First-principles data

We ran DFT-PBE on the (11-20) surface of Co2NiSi6 (P-3m1) (3.8 Å film) and found that its surface energy is 1.50 J/m2.
We ran DFT-PBEsol on a substitutional sodium impurity at the hafnium site in HfNb₂CN₂ (P-3m1) (1 in 4) and found that its substitution energy is 1.81 eV.
When a neutral gallium-site vacancy in ordered In₀.₅Ga₀.₂₅Al₀.₂₅N (Pm) (32-atom cell) is calculated with HSE06+D3(BJ) (remark: doubtful), the computed widest gap near the Fermi level is 0.708 eV and the computed gap between filled and empty levels is 0.708 eV.
When anatase-type SnO₂ is calculated with DFT-PBEsol, the static permittivity is 9.5. As measured, SnO2 (cassiterite, P42/mnm) has a static permittivity of 14 (natural mineral, dielectric-liquid separation method).
When the VMoC₂ (10-10) surface (R-3m) (4.3 Å film) is calculated with vdW-DF-cx, the density of states within about 0.2 eV of the Fermi level is 0.544 states/eV per atom.
When the (010) surface of SnGeTe2 (Cm) (6.4 Å film) is calculated with HSE06@PBE, the electron affinity is 4.03 eV.
When the zincblende InP (110) surface (F-43m) (6.2 Å film) is calculated with DFT-PBEsol, the ionization energy is 5.21 eV. When it is measured, the ionisation energy is 5.69 eV (zincblende, (110) face, 300 K, photoemission).
We ran DFT (LDA) on a neutral niobium antisite on the yttrium site (site 2 of 2) in ordered YTa₀.₅Nb₀.₅O₄ (C2) (24-atom cell, from the pure elements) (remark: doubtful: it includes the strain energy of another functional's geometry) and found that its defect formation energy is 6.12 eV.
When ordered GaAs₀.₇₅P₀.₂₅ (P-43m) is calculated with DFT-PBE, the computed band gap is 0.48 eV. In the lab, GaAs0.75P0.25 (alloy, F-43m) shows a band gap of 1.72 eV (film, photoluminescence).
When a neutral Ga interstitial in GaAlN2 (P3m1) (32-atom cell) is calculated with DFT-PBEsol, the largest shift of a host atom is 0.754 Å.
When Na₄AgCl₅ (Immm) is calculated with DFT-PBE, the computed widest gap near the Fermi level is 2.694 eV and the computed gap between filled and empty levels is 2.694 eV.
When Ba₂AlSb (Amm2) is calculated with PET-OMat-S (machine-learned potential), the bulk modulus is 28 GPa.
When a neutral antimony-site vacancy (next to 4 Ga) in InGa₂AsSb₂ (P3m1) (24-atom cell, from the pure elements) is calculated with PET-MAD-S 1.6 (machine-learned potential), the defect formation energy is 3.32 eV.
When ordered Mg₀.₇₅Zn₀.₂₅SiO₃ (C2) is calculated with DFT-PBEsol, the volume is 10.9 Å³/atom.
We ran DFT-PBE on Mg2ZnCd3SSe5 (P3m1) and found that its mean electron mass is 0.13 m_e.
When ordered CdSnAs₀.₅P₁.₅ (C2) is calculated with DFT-r2SCAN, the density is 4.993 g/cm³, the mean distance to the nearest neighbour is 2.548 Å, the lattice constant a is 13.13 Å, the lattice constant b is 5.969 Å, the lattice constant c is 5.999 Å and the β of the conventional cell is 117.0 °.
When the (10-11) surface of CaZn2Sb2 (P-3m1) (10.4 Å film) is calculated with DFT-PBE, the surface energy is 0.28 J/m2.
We ran HSE06@PBE on InGaAlP3 (Imm2) and found that its computed smallest direct gap is 2.150 eV.
When the ordered Zr₀.₅Ti₀.₅O₂ (100) surface (Pmn2₁) (3.9 Å film) is calculated with DFT-PBEsol, the surface energy is 0.44 J/m2.
When VTiTaC3 (I4mm) is calculated with PET-OMAD-S (machine-learned potential) (remark: without LO-TO splitting), the top optical phonon is 741 cm-1.
We ran DFT-PBE on the (001) surface of rock-salt ZrN (Fm-3m) (6.8 Å film) and found that its computed band gap is 0.00 eV. When bulk ZrN (NaCl type, Fm-3m) is measured, the band gap is 0 eV (a metal, no gap).
When a nanosheet of ordered Sn₀.₅Ge₀.₅Se₂ is calculated with PBE+D3(BJ) (remark: doubtful: the gap is so narrow that the bands may be inverted), the hole mass (harmonic mean over directions) is 0.317 m_e.
When a neutral hafnium-site vacancy in rocksalt HfN (Fm-3m) (32-atom cell) is calculated with DFT-r2SCAN, the density of states within about 0.4 eV of the Fermi level is 0.263 states/eV per atom.
When the (001) surface of NiO (Fm-3m) (10.2 Å film) is calculated with DFT-PBEsol (remark: doubtful), the surface energy is 0.55 J/m2.
We ran LDA (VWN) on the W (111) surface (Im-3m) (3.6 Å film) (remark: doubtful: it includes the strain energy of another functional's geometry) and found that its surface energy is 3.95 J/m2. In experiments on W (Im-3m), the mean surface energy is 2.9 J/m² (crystal-vapor).
When ordered ZrW₀.₅Mo₀.₅Al₆ (Pmmm) is calculated with DFT-PBEsol, the energy of formation is -0.34 eV/atom.
When the (11-20) surface of Sn2SiC (R3m) (5.8 Å film) is calculated with DFT-PBE, the density of states within about 0.2 eV of the Fermi level is 0.496 states/eV per atom.
When ordered Hf₀.₅Zr₀.₅VH₄ (R-3m) is calculated with DFT-PBE, the density of states within about 0.4 eV of the Fermi level is 0.450 states/eV per atom and the spin polarisation near the Fermi level is 8.27 %.
When the PbSnTe₂ (110) surface (P4/mmm) (16.2 Å film) is calculated with HSE06@PBE, the electron affinity is 3.65 eV.
We ran DFT (LDA) on the monoclinic HfO₂ (001) surface (P2₁/c) (7.8 Å film) (remark: doubtful: it includes the strain energy of another functional's geometry) and found that its surface energy is 1.90 J/m2.
We ran DFT-PBE on Sb substituting for Sn (next to 2 Ge and 2 Sn) in Sn3Ge7 (Cm) (16.7% Sb) and found that its lattice constant a is 14.16 Å, its lattice constant b is 4.285 Å, its lattice constant c is 10.51 Å, its mean distance from the doped site to its 4 nearest neighbours is 2.781 Å and its change in volume per atom is 1.267 %.
When Nb₂CN (Pnnm) is calculated with DFT-r2SCAN, the density of states within about 0.4 eV of the Fermi level is 0.404 states/eV per atom.